Simulation summary

Task: estimate the r2SCAN+rVV10 result for ordered In<sub>0.5</sub>Al<sub>1.5</sub>O<sub>3</sub> (space group C2/c, monoclinic).
Answer: calculated smallest direct band-gap energy E<sub>g</sub>,dir 4.06 eV

Q: What does HSE06 give for Cd3 Cu1 Lu2 Mn2 S13 Tl3 Zn3 (space group Cm, monoclinic)?
A: The calculated smallest direct band-gap energy E<sub>g</sub>,dir is 1.17 eV.

Task: estimate the HSE06 result for Ga5 O12 Sc3 (space group Ia-3d, cubic).
Answer: calculated smallest direct band-gap energy E<sub>g</sub>,dir 5.45 eV

Task: estimate the r2SCAN result for Nb2 O5 Ta1 (space group R-3, rhombohedral).
Answer: calculated smallest direct band-gap energy E<sub>g</sub>,dir 0.44 eV

Q: What does r2SCAN+rVV10 give for Sc2SnSiSe6 (space group C2/c)?
A: The calculated smallest direct band-gap energy E<sub>g</sub>,dir is 1.26 eV.

Q: What does r2SCAN give for Ge2 Si1 (space group C2/m, monoclinic)?
A: The calculated smallest direct band-gap energy E<sub>g</sub>,dir is 1.33 eV.

Q: What does HSE06 give for Th2SbON (space group P3m1)?
A: The calculated smallest direct band-gap energy E<sub>g</sub>,dir is 0.44 eV.

Q: What does HSE06+D3 give for La3 Mo1 S6 (space group Pnnm, orthorhombic)?
A: The calculated smallest direct band-gap energy E<sub>g</sub>,dir is 1.20 eV and the volumetric mass density is 5.37 g cm⁻³.

Q: What does HSEsol give for Ag2 F6 Li1 (space group Pc, monoclinic)?
A: The calculated smallest direct band-gap energy E<sub>g</sub>,dir is 2.18 eV, the volumetric mass density is 4.90 g cm⁻³ and the E<sub>compound</sub> − E<sub>competing</sub> phases is 73 meV per atom.

Task: estimate the HSE06 result for LiMg3BiTe2 (space group Pmn21).
Answer: calculated smallest direct band-gap energy E<sub>g</sub>,dir 1.57 eV

Task: estimate the HSE06 result for Mo5 O12 (space group Pbcn, orthorhombic).
Answer: calculated smallest direct band-gap energy E<sub>g</sub>,dir 2.08 eV and volumetric mass density 3.69 g cm⁻³

Task: estimate the HSE06 result for Be1 Mg3 O4 (space group P1, triclinic).
Answer: calculated smallest direct band-gap energy E<sub>g</sub>,dir 6.23 eV and volumetric mass density 3.44 g cm⁻³

Q: What does HSE06 give for MgBe2S3 (space group Cc)?
A: The calculated smallest direct band-gap energy E<sub>g</sub>,dir is 4.38 eV.

Q: What does HSE06 give for CoO2H (space group Pbcn)?
A: The calculated smallest direct band-gap energy E<sub>g</sub>,dir is 3.82 eV.

Q: What does r2SCAN+rVV10 give for Al3 Bi1 Te6 (space group P622, hexagonal)?
A: The calculated smallest direct band-gap energy E<sub>g</sub>,dir is 2.03 eV.

Task: estimate the HSE06 result for cubic perovskite SrTiO<sub>3</sub>.
Answer: calculated smallest direct band-gap energy E<sub>g</sub>,dir 3.71 eV and calculated fundamental gap including spin–orbit effects 3.32 eV
When it is measured, the smallest direct gap is 3.75 eV (cubic perovskite) and the band gap is 3.2 eV (298 K).

Task: estimate the HSE06 result for Al2O(P2O7) (space group C2/c).
Answer: calculated smallest direct band-gap energy E<sub>g</sub>,dir 6.89 eV

Task: estimate the HSE06 result for NiFe2SiO6 (space group P21/c).
Answer: calculated smallest direct band-gap energy E<sub>g</sub>,dir 3.63 eV and volumetric mass density 4.43 g cm⁻³

Task: estimate the HSE06 result for Ag2 Cs12 S5 (space group I4/mmm, tetragonal).
Answer: calculated smallest direct band-gap energy E<sub>g</sub>,dir 1.51 eV and calculated fundamental gap including spin–orbit effects 1.51 eV

Task: estimate the HSE06 result for O6 Si1 Ti2 (space group P-31m, trigonal).
Answer: calculated smallest direct band-gap energy E<sub>g</sub>,dir 3.63 eV

Q: What does HSE06 give for MgBeH4 (space group I41/a)?
A: The calculated smallest direct band-gap energy E<sub>g</sub>,dir is 5.07 eV.

Task: estimate the HSE06 result for AlF3 (space group P42/m).
Answer: calculated smallest direct band-gap energy E<sub>g</sub>,dir 9.39 eV
Experimentally, AlF3 (R-3c) has a band gap of 11.0 eV (approximate value).

Q: What does r2SCAN+rVV10 give for Se2 Si1 Te2 (space group Pca2<sub>1</sub>, orthorhombic)?
A: The calculated smallest direct band-gap energy E<sub>g</sub>,dir is 0.65 eV.

Task: estimate the HSE06 result for Ge1 K1 Nb1 O6 Sr1 (space group P6<sub>3</sub>/mmc, hexagonal).
Answer: calculated smallest direct band-gap energy E<sub>g</sub>,dir 3.48 eV

Task: estimate the r2SCAN+rVV10 result for Al2 S5 Zr1 (space group C2/m, monoclinic).
Answer: calculated smallest direct band-gap energy E<sub>g</sub>,dir 1.04 eV

Q: What does r2SCAN+rVV10 give for Hf1 La1 O5 Sb1 (space group P2, monoclinic)?
A: The calculated smallest direct band-gap energy E<sub>g</sub>,dir is 1.07 eV.

Task: estimate the B3LYP result for Al1 Ca1 O6 Sm1 Ti1 (space group Pc, monoclinic) (remark: 4f levels left out).
Answer: calculated smallest direct band-gap energy E<sub>g</sub>,dir 5.19 eV and calculated fundamental gap including spin–orbit effects 5.17 eV

Q: What does r2SCANh give for Na1 O6 Tm1 W1 Zn1 (space group P2<sub>1</sub>, monoclinic) (remark: 4f levels left out)?
A: The calculated smallest direct band-gap energy E<sub>g</sub>,dir is 4.64 eV.

Task: estimate the r2SCAN result for Cu3 Se5 Ti2 Tl1 (space group Cmcm, orthorhombic).
Answer: calculated smallest direct band-gap energy E<sub>g</sub>,dir 0.52 eV and calculated fundamental gap including spin–orbit effects 0.44 eV

Task: estimate the r2SCAN+rVV10 result for Cu2 Hg2 Se5 Si1 (space group C2, monoclinic).
Answer: calculated smallest direct band-gap energy E<sub>g</sub>,dir 0.10 eV

Task: estimate the HSE06 result for Mg2Si (space group Fm-3m).
Answer: calculated smallest direct band-gap energy E<sub>g</sub>,dir 2.54 eV
When Mg2Si (Fm-3m) is measured, the smallest direct gap is 2.17 eV (roughly, at 77 K, by reflectivity).

Q: What does r2SCAN+rVV10 give for In2 Pd1 Se6 Si1 (space group P-1, triclinic)?
A: The calculated smallest direct band-gap energy E<sub>g</sub>,dir is 1.00 eV.